Crystal, Space group, Functional, Volume [Å³ per atom], experiment
orthorhombic Hf, Cmcm, DFT (r2SCAN), 22, Hf (P63/mmc): volume = 22.38 Å³/atom (diffraction)
monoclinic UPbNa₂Se₄, P2/m, r²SCAN+rVV10, 27, -